{"formula": "MgZn6S6Se", "sg": "R3m", "xc": "DFT (r2SCAN)", "computed band gap [eV]": 2.2}
{"formula": "Pb2FeNbO6", "sg": "Fm-3m", "case": "under uniaxial strain of +2.4% in the [110] direction", "xc": "hybrid DFT (HSE06)", "remark": "not the ground state", "computed band gap [eV]": 2.5, "experiment": "unstrained PbFe0.5Nb0.5O3 (perovskite, Cm): band gap = 2.67 eV (ceramic)"}